Formula	Space group	System	measured	Method	Remark	Formation enthalpy [eV/atom]
SiSSe	P3m1	-	-	PET-OMat-S+D3(BJ) (machine-learned potential)	-	-0.51
Cs2TlGaBr3F3	#160	-	-	DFT (PBE)	-	-1.65
RuNiGe2	#26	-	-	PET-OMat-S (machine-learned potential)	-	-0.26
K2PbCuBr6	#225	-	-	SevenNet-0 (machine-learned potential)	-	-1.15
B6N5P	#187	-	-	r2SCAN+D3(BJ)	doubtful	-0.63
In2Ga2P3As	#6	-	-	MACE-MPA-0 (machine-learned potential)	-	-0.30
BaSrHf2O6	#123	-	-	LAK	-	-3.75
SnMoS4	#187	-	-	PBE+D3(BJ)	-	-0.52
Mg3Bi	Pm-3m	-	-	r2SCAN meta-GGA	-	-0.11
CdBe3S2Se2	#156	-	-	DFT (PBEsol)	-	-0.77
In2AlNAs2	#8	-	-	DFT (PBE)	-	-0.23
Y2Sc3InN6	#8	-	-	DFT-LDA	doubtful: it includes the strain energy of another functional's geometry	-1.81
Ca2Y2CBi2	P-6m2	-	-	r2SCAN meta-GGA	doubtful: it includes the strain energy of another functional's geometry	-0.49
Li4MoRu3P4	#38	-	-	r2SCAN meta-GGA	doubtful: it includes the strain energy of another functional's geometry	-0.66
ordered Hg0.5Cd0.5Se	#156	-	-	WC	-	-0.36
PbGe11	#156	-	-	DFT (PBE)	-	0.09
Li2Fe12P7	#174	-	-	DFT (PBE)	-	-0.54
GaInAsSb	#160	-	-	DFT-LDA	-	-0.19
ZnIn5	#155	-	-	optB88-vdW	-	0.07
CsGeIBr2	#123	-	-	PET-OMAD-S (machine-learned potential)	-	-1.15
Ba2ScNbO6	#123	-	-	DFT (PBEsol)	-	-3.18
Ru2CoNiSi8	#8	-	-	DFT-LDA	doubtful: it includes the strain energy of another functional's geometry	-0.49
Sr2TiSnO6	#123	-	-	SCAN	-	-3.01
Cs4Sb3Cl3	#8	-	-	DFT (PBEsol)	-	-1.03
Sr2Hg4TlIn	R-3m	-	-	DFT (PBE)	-	-0.39
Ga2Al5As7	#5	C2 order with 48% unlike pairs	-	MACE-MPA-0+D3(BJ) (machine-learned potential)	-	-0.40
AgSbSe2	P3m1	-	AgSbSe2 (Fm-3m): formation enthalpy -91 kJ/mol (298 K, EMF)	DFT (PBEsol)	-	-0.05
Ga3AlNAs3	#8	-	-	DFT (PBE)	-	-0.29
Li2SrTa2O7	I4/mmm	-	-	r2SCAN meta-GGA	doubtful: it includes the strain energy of another functional's geometry	-3.08
VPbS2	#194	-	-	DFT (PBEsol)	-	-0.83
YScN2	#123	-	-	r2SCAN meta-GGA	-	-2.04
cubic BaZrO3	Pm-3m	started as P4mm	formation enthalpy -1780 kJ/mol (298 K, Barin's thermochemical tables)	DFT-LDA	-	-3.68